Task: estimate the r2SCAN+rVV10 result for hexagonal TaTe2 (P6_3/mmc).
Answer: nearest-neighbour Ta–Te distance 2.79 angstrom

Q: What does DFT (r2SCAN) give for rhombohedral Gd2H4Te (R-3m)?
A: The energy separation to the next valence band of the same spin is 0.16 eV.

Task: estimate the r2SCAN+rVV10 result for C20H11NO2 (C2/c).
Answer: density-of-states mass of conduction electrons 6.8 mₑ, electron effective density of states (Nc) at 300 K 4.4e+20 cm⁻³, CB1–CB2 separation 0.00 eV, effective mass of holes 2.7 mₑ, valence band DOS mass 2.5 mₑ and effective DOS Nv (T = 300 K) 9.8e+19 cm⁻³

Q: What does DFT (r2SCAN) give for tetragonal ClNZn2 (I-42d)?
A: The hole eff. mass (ab plane) is 1.1 mₑ and the m*h,∥c is 1.5 mₑ.

Task: estimate the r2SCAN+rVV10 result for La4BiTe2Se (P2/m).
Answer: ε′(633 nm) 4.8 and imaginary permittivity ε″ at 633 nm 4.2

Q: What does DFT (r2SCAN) give for BaRuZnP (P4/nmm)?
A: The color coordinate L* is 75, the a* value is -2, the yellowness (b*) is 14 and the chroma C* is 14.

Q: What does r2SCAN + SOC give for C9H6O3W (P21/m)?
A: The valence-band spin splitting is 0.00 meV, the linear-in-k valence-band spin-splitting parameter is 0.00 eV Å, the spin-orbit-induced spin splitting in the conduction band is 0.00 meV and the SOC-induced spin-splitting parameter α (conduction band) is 0.00 eV Å.

Task: estimate the r2SCAN + SOC result for Ba4BiAsO (I4mm).
Answer: valence-band spin splitting 0.00 meV, spin-orbit-induced spin splitting in the conduction band 0.00 meV and SOC-induced spin-splitting parameter α (conduction band) 0.05 eV Å

Q: What does DFT (r2SCAN) give for BaNiAs2 (Fmm2)?
A: The 5p-projected electron count per Ba site in the occupied bands is 6.0, the occupied Ba 5p band center relative to the Fermi level is -13.59 eV, the 3d-projected electron count per Ni site in the occupied bands is 8.9, the occupied Ni 3d band center relative to the Fermi level is -2.15 eV, the 4s-projected electron count per As site in the occupied bands is 1.8 and the occupied As 4s band center relative to the Fermi level is -10.92 eV.

Q: What does DFT (r2SCAN) give for LuInO3 (P63cm)?
A: The 5d-projected electron count per Lu site in the occupied bands is 1.1, the centre of gravity of the occupied Lu 5d states with respect to the top of the valence band is -2.39 eV, the 4f-projected electron count per Lu site in the occupied bands is 14, the centre of gravity of the occupied Lu 4f states with respect to the top of the valence band is -1.65 eV, the 5s-projected electron count per In site in the occupied bands is 0.5 and the centre of gravity of the occupied In 5s states with respect to the top of the valence band is -4.95 eV.

Q: What does r2SCAN+rVV10 give for Tl6SCl4 (P4/mnc)?
A: The magnitude of the Cl quadrupole coupling constant is 1.94 MHz and the highest Cl NQR frequency is 1.09 MHz.

Task: estimate the DFT (r2SCAN) result for Ta3Si (P42/n).
Answer: G-modulus 95.8 GPa, Young's modulus E 251 GPa, Poisson's ratio 0.31, density 14.1 g/cc, bulk modulus 221 GPa and Ranganathan–Ostoja-Starzewski anisotropy index 0.20
In the lab, it shows a density of 14.11 g/cm³ (PTi3 type).

Q: What does DFT (r2SCAN) give for tetragonal As2Bi2MnPd7 (I4/mmm)?
A: The Mn atomic magnetic moment μ(Mn) is 4.22 μ_B.

Task: estimate the DFT (r2SCAN) result for trigonal C2Ga2Mn3Nb (P3m1).
Answer: net magnetic moment μ 0.00 Bohr magnetons per atom

Task: estimate the DFT (r2SCAN) result for monoclinic AsCoTe (P2_1/c).
Answer: nearest-neighbour Co–As distance 2.36 angstrom and nearest-neighbour Co–Te distance 2.52 angstrom

Q: What does DFT (r2SCAN) give for Sc4Cu2GaAl (R-3m)?
A: The cell volume per atom is 18.2 Å³ per atom.

Task: estimate the r2SCAN+rVV10 shifted to the HSE06 gap result for monoclinic Ca2K3Se6U (C2/m).
Answer: n(0) 2.21, high-frequency relative permittivity 4.88, 589 nm refractive index 2.37, long-wavelength birefringence 0.091, Δn(589 nm) 0.137 and energy at which direct absorption first reaches 1 per micrometre 2.83 eV

Q: What does DFT (r2SCAN) give for orthorhombic AlYZr2 (Cmcm)?
A: The unscreened intraband plasma energy is 2.86 eV, the minimum unscreened ħω_p over polarizations is 2.27 eV, the lowest plasmon frequency is 13.92 eV, the quasi-static Q_LSPR (−ε1/ε2) at 633 nm is 0.27, the fraction of incident sunlight absorbed by an opaque specimen is 39 % and the daylight transmission at 10 nm thickness is 31 %.

Task: estimate the r2SCAN+U result for orthorhombic FeO6Ru3 (Cmmm).
Answer: absorption cross section per unit volume of a small sphere in water from 400 to 700 nm 21 μm²/μm³ and absorption cross section per unit volume of a small sphere in water from 700 to 1350 nm 9.0 μm²/μm³

Task: estimate the DFT (r2SCAN) result for monoclinic BiNa2S4Sc (P2/m).
Answer: me* 1.10 mₑ

Task: estimate the DFT (r2SCAN) result for orthorhombic BaPt2Sn (Pmmn).
Answer: mean atoms-in-molecules (AIM) basin volume for Ba 28.0 Å³, mean atoms-in-molecules (AIM) basin volume for Pt 26.3 Å³ and mean atoms-in-molecules (AIM) basin volume for Sn 23.1 Å³

Q: What does DFT (r2SCAN) give for orthorhombic BaGaMg2 (Cmcm)?
A: The mean atoms-in-molecules (AIM) basin volume for Ba is 32.9 Å³, the mean atoms-in-molecules (AIM) basin volume for Mg is 17.2 Å³ and the mean atoms-in-molecules (AIM) basin volume for Ga is 50.1 Å³.

Task: estimate the r2SCAN+rVV10 result for monoclinic Fe2Te3Ti (P2_1/m).
Answer: nearest-neighbour Fe–Fe distance 2.46 angstrom, nearest-neighbour Fe–Te distance 2.59 angstrom and nearest-neighbour Ti–Te distance 2.77 angstrom

Task: estimate the r2SCAN+U result for monoclinic Cd2Mn3O8 (C2/m).
Answer: energy separation between the spin-up and spin-down valence band maxima 0.34 eV and energy separation between the spin-up and spin-down conduction band minima 0.59 eV

Task: estimate the DFT (r2SCAN) result for Cu2Au4AlSb (R-3m).
Answer: mean Bader charge on copper atoms 0.35 e, mean Bader charge on gold atoms -0.79 e, mean Bader charge on aluminum atoms 1.99 e and mean Bader charge on antimony atoms 0.48 e

Q: What does DFT (r2SCAN) give for monoclinic Pd2Pt3Sb2 (C2/m)?
A: The formation energy from the elements is -0.26 eV atom⁻¹.

Task: estimate the DFT (r2SCAN) result for orthorhombic IrRhRuTa (Pmmm).
Answer: average imaginary part of the interband relative permittivity (800–2500 nm) 33

Q: What does DFT (r2SCAN) give for Mg2Al3MoS8 (R-3m)?
A: The E_hull is 61 meV/atom, the cohesive energy of the solid is 4.38 eV atom⁻¹ and the density is 2.97 g/cc.

Q: What does r2SCAN+rVV10 give for RbNa5P2 (Immm)?
A: The electron effective mass along [100] is 0.14 mₑ, the effective mass of electrons along the crystallographic b axis is 0.15 mₑ and the effective mass of electrons along the crystallographic c axis is 0.15 mₑ.

Task: estimate the r2SCAN+rVV10 result for monoclinic C15H16N2O (Cc).
Answer: electron effective mass at 16° from the c axis 1.8 mₑ, effective mass of conduction electrons along a direction inclined 16° to the reciprocal lattice vector a* 4.4 mₑ and effective mass of electrons along the crystallographic b axis 8.1 mₑ

Q: What does DFT (r2SCAN) give for BaCd2P2 (P-3m1)?
A: The r2SCAN Eg w/o SOC is 1.16 eV.
Measurements on BaCd2P2 (P-3m1) find a band gap of 1.46 eV (powder, photoluminescence).

Q: What does DFT (r2SCAN) give for MgCdS2 (P3m1)?
A: The 4d-projected electron count per Cd site in the occupied bands is 10, the centre of gravity of the occupied Cd 4d states with respect to the top of the valence band is -7.32 eV, the 3p-projected electron count per S site in the occupied bands is 5.4 and the centre of gravity of the occupied S 3p states with respect to the top of the valence band is -1.83 eV.